Computed values

GaZn₇CdLiSe₂S₈ (P2₁)
functional: r2SCAN
bulk modulus: 65 GPa

Sn₃PdO₈ (Cmmm)
functional: r2SCAN+rVV10
bulk modulus: 216 GPa

Ga₉Na₇S₁₆ (P1)
functional: r2SCAN+rVV10
bulk modulus: 37 GPa

CoNi5 (P-6m2)
functional: r2SCAN
bulk modulus: 218 GPa

VMo2C2 (Cmcm)
functional: r2SCAN
bulk modulus: 316 GPa

Cu₁₀Li₁₂Te₁₁ (P1)
functional: r2SCAN+rVV10
bulk modulus: 56 GPa

Ga₂AgTi₇ (P4/mmm)
functional: PBEsol
bulk modulus: 126 GPa

Au₂Hf (I4/mmm), no spin
functional: r2SCAN
bulk modulus: 170 GPa

CsB4O6 (R-3)
functional: r2SCAN
bulk modulus: 44 GPa

Al₂MgO₄ (I4₁/amd)
functional: r2SCAN
bulk modulus: 204 GPa
experiment: Al2MgO4 (normal spinel, Fd-3m): bulk modulus 193 GPa (literature compression study)

MgMn2O3 (P-3m1)
functional: r2SCAN+U
bulk modulus: 162 GPa

BeHg₄Se₅ (I-4)
functional: r2SCAN+rVV10
bulk modulus: 58 GPa

AlCo₆Si (P4/mmm)
functional: r2SCAN
bulk modulus: 208 GPa

LiSr₈Cu₃As₇O₃₂S (P1)
functional: r2SCAN+U
bulk modulus: 59 GPa

ZnSeO3 (Pnma)
functional: r2SCAN
bulk modulus: 94 GPa

Mo₂VS₄ (C2/m)
functional: r2SCAN
bulk modulus: 98 GPa

YAlB₂O₆ (Ibam)
functional: r2SCAN
bulk modulus: 131 GPa

Hf₃Lu₂ (Cmcm)
functional: r2SCAN
bulk modulus: 76 GPa

Zn₄CdHg₃Se₈ (P-4)
functional: r2SCAN+rVV10
bulk modulus: 60 GPa

In4Ga2SbAs5 (Pmm2)
functional: r2SCAN
bulk modulus: 58 GPa

Ca₂Rb₃Cl₇ (I4/mmm)
functional: r2SCAN+rVV10
bulk modulus: 24 GPa

Rh₄Mg₄ScLu (Amm2)
functional: r2SCAN
bulk modulus: 100 GPa

Tl₇La (Fm-3m)
functional: r2SCAN
bulk modulus: 41 GPa

Bi₄Pt₁₁Sc₂ (Amm2)
functional: r2SCAN
bulk modulus: 90 GPa

Al₄Zn₃Ba₄Si₁₆ (P-43n)
functional: r2SCAN
bulk modulus: 68 GPa

GaNi₂TcTi₂ (P-3m1)
functional: r2SCAN
bulk modulus: 189 GPa

cubic LaAlO3 (Pm-3m)
functional: r2SCAN
bulk modulus: 212 GPa
experiment: LaAlO3 (R-3c): bulk modulus 195.8 GPa (average of Carpenter et al.'s measured elastic constants)

dimorphite (As₄S₃)
functional: r2SCAN+rVV10
bulk modulus: 11 GPa
experiment: bulk modulus 17 GPa (dimorphite, isothermal, static compression)

TiPbBa₂O₆ (Fm-3m)
functional: r2SCAN
bulk modulus: 151 GPa

ScPSe (Pnma)
functional: PBEsol
bulk modulus: 91 GPa

IrMg₂Li₃ (R-3m)
functional: r2SCAN
bulk modulus: 56 GPa

AlZn₂Zr (P4/mmm)
functional: r2SCAN
bulk modulus: 110 GPa